Sr2AuAs (R3m) by r²SCAN -> mh* (harmonic average over directions) 1.351 m_e, structural energy difference relative to the Fm3̄m form 80.00 meV atom⁻¹
Ca2C4N4Se3S (P1) by GGA-PBEsol -> elastic Debye temperature θD 294.9 K
TaS2 (R-3m), +2.25% shear strain between [11-20] and [1-100] by HSE06+D3(BJ) -> Fermi velocity averaged over the Fermi surface 6.742 10⁵ m/s, E_strain 2.460 meV atom⁻¹, σ_shear 1.860 GPa
cooperite (platinum(II) sulfide), -2.4% biaxial strain in the (110) plane, other dimensions held by GFN1-xTB (tight binding) (remark: doubtful: it relaxed to a cell whose proportions differ from the given one's by over 8%; without LO-TO splitting) -> highest optical phonon frequency at Γ 419 1/cm
NaRhO₂ (Fd3̄m, #227) by DFT-LDA -> computed smallest direct gap 1.241 eV [experiment: NaRhO2 (R-3m): band gap 1.8 eV (298 K, UV-vis diffuse reflectance)]
ZrHf₂C₂ (Immm, #71) by GGA-PBEsol -> electron-phonon resistivity at 300 K 21.6 μΩ-cm
BeZnS₂ (P4̄m2, #115) by PET-OMat-S (machine-learned potential) -> Hill shear modulus 45.45 GPa, aggregate Young's modulus Y (VRH) 114.6 GPa, elastic stiffness coefficient c11 146.7 GPa, elastic stiffness coefficient c12 30.16 GPa, elastic stiffness coefficient c13 60.01 GPa, elastic stiffness coefficient c33 125.1 GPa
ZnSiO3 (R3c) by r²SCAN -> conduction-band effective mass 0.34 m_e
Ir₂Cu₂Rh (C2/m, #12) by PBEsol+DMFT -> maximum long-time d-shell magnetic moment in the paramagnetic phase 0.146 Bohr magnetons, largest instantaneous d-shell moment m_inst 1.238 Bohr magnetons, quasi-particle mass in units of the bare band mass 1.098
tungsten dinitride (P6̄m2, #187), +2.4% biaxial strain in the (10-10) plane, other dimensions held by HSE -> computed smallest direct gap 1.730 eV
SrYAgSSe₂ (Cmcm, #63) by r²SCAN (remark: without LO-TO splitting) -> highest optical phonon frequency at Γ 252 1/cm
GaAlB₂N₄ (Amm2, #38), +0.8% biaxial strain in the (001) plane by DD-PBE0 -> computed VBM–CBM gap 4.70 eV
GaB₅P₆ (P31m, #157) by r²SCAN -> volume 12.9 Å^3/atom
Mo3W (Pm-3n), on the lattice of Ta3W by r2SCAN+SOC (remark: doubtful) -> near-Fermi-level density of states (DOS, window half-width ≈ 0.2 eV) 0.471 states/eV per atom
CrB-type yttrium monosilicide by rMS-RPBEl -> near-Fermi-level density of states (DOS, window half-width ≈ 0.2 eV) 0.508 states/eV per atom, Fermi velocity averaged over the Fermi surface 4.449 10⁵ m/s
YFeC (P4/nmm) by r2SCAN+rVV10 -> near-Fermi-level density of states (DOS, window half-width ≈ 0.4 eV) 0.770 states/eV per atom
TaNSe (C2/m, #12) by GGA-PBEsol -> lowest zone-center optical phonon frequency (negative if imaginary) 29.24 1/cm
VCuPd2 (F222) by optB86b-vdW -> near-Fermi-level density of states (DOS, window half-width ≈ 0.4 eV) 0.899 states/eV per atom, spin polarization P close to the Fermi level 49.46 %, maximum site-projected spin moment 1.087 Bohr magnetons
MgAl₂Se₄ (I422, #97) by PET-OMat-S+D3(BJ) (machine-learned potential) -> lowest zone-center optical phonon frequency (negative if imaginary) -109.4 1/cm
HfTiIr₂ (Imma, #74) by rMS-RPBEl -> volume 16.0 Å^3/atom
HfMo₂TiN₂ (Pm, #6) by SevenNet-l3i5 (machine-learned potential) -> enthalpy of formation -0.82 eV per atom
SnPbSi₂O₈ (Cmm2, #35) by GGA-PBEsol (remark: doubtful) -> average ε∞ 4.912, directionally averaged long-wavelength refractive index 2.216
Mg2Hg2S2SeTe (Cm) by DFT-LDA (remark: doubtful: it includes the strain energy of another functional's geometry) -> enthalpy of formation -0.70 eV per atom
Y₂Ag₂Se₃S (Cm, #8), at 8 GPa by HSE -> computed smallest direct gap 2.321 eV
MgMn₂Se₂Te (Imm2, #44) by r2SCAN+rVV10 (remark: not the ground state) -> volume 27.7 Å^3/atom
MgHgTe2 (I-42d), at 2 GPa by HSE -> computed smallest direct gap 1.759 eV
SrSnN₂O₈ (C2/m, #12) by r²SCAN -> conduction-band effective mass 0.65 m_e
MgScAlO₄ (Imma, #74) by DD-r2SCANH -> computed VBM–CBM gap 7.64 eV
InAlSn₂ (P4/mmm, #123) by PET-OMAD-S (machine-learned potential) (remark: doubtful: it relaxed to a cell whose proportions differ from the given one's by over 8%) -> lowest zone-center optical phonon frequency (negative if imaginary) 45.26 1/cm
Mg₄ZnSe₅ (R3m, #160) by PET-MAD-S 1.6 (machine-learned potential) -> volume 25.6 Å^3/atom
Zr2Ti2BiSb (I4mm) by PET-OMAD-S (machine-learned potential) -> bulk modulus K 108 GPa
GaAlPBi (Pmm2, #25) by r²SCAN -> lowest zone-center optical phonon frequency (negative if imaginary) 64.82 1/cm, average κL at room temperature 16.95 W/(m K), mean κ_lat of the monoisotopic crystal at room temperature 17.07 W/(m K)